Formula & Symmetry & Case & Functional & Remark & Calculated energy band gap [eV] & lab value \\
\hline
stannite Cu$_{2}$HgGeS$_{4}$ & - & biaxial ε$_{∥}$ = -2%, (100) plane & HSE12+SOC & - & 1.56 & unstrained Cu2HgGeS4 (high-temperature orthorhombic, Pmn21): band gap 1.6 eV \\
Cu$_{2}$N$_{2}$C$_{2}$SO & Pm & - & DSH & - & 4.25 & - \\
Hf$_{2}$SnSe$_{6}$ & P$\bar{3}$1m & - & HSE06+D3(BJ) & - & 0.59 & - \\
GaBPAs & R3m & (0001) in-plane biaxial strain of +2.4%, no out-of-plane cell relaxation & GW (G0W0 from r2SCAN) & - & 1.62 & - \\
V$_{2}$GaS$_{4}$ & I4$_{1}$/amd & -2% strain applied along the [110] axis & HSE06 hybrid DFT & doubtful: the run may have ended in a false, metastable or unconverged electronic or spin state & 0.00 & - \\
half-Heusler TaIrGe & - & - & HSE06 hybrid DFT & - & 1.62 & band gap 1.64 eV (cubic half-Heusler (LiAlSi-type), ceramic, 300 K, UV-vis diffuse reflectance) \\
SrAg$_{2}$Te$_{2}$ & P$\bar{3}$m1 & - & evGW0@r2SCAN & - & 1.82 & - \\
MgHgS2 & Cm & +2% biaxial strain in the (001) plane, other dimensions held & r2SCANh & - & 1.94 & - \\
Na$_{2}$HgSnSe$_{4}$ & I$\bar{4}$2m & - & DD-r2SCANH & - & 2.32 & - \\
SnGeIn$_{2}$O$_{5}$ & P3m1 & - & HSE06 hybrid DFT & - & 0.87 & - \\
CI$_{3}$F$_{3}$Ge & C2/m & in the unit cell of CI$_{3}$F$_{3}$Si & HSE06+D3(BJ) & - & 2.60 & - \\
Sr$_{2}$IrO$_{4}$ & P4/mmm & biaxial ε$_{∥}$ = -2%, (100) plane & r2SCAN meta-GGA & - & 0.75 & unstrained Sr2IrO4 (I41/acd): optical gap 0.3 eV (298 K, approximate value, optical conductivity) \\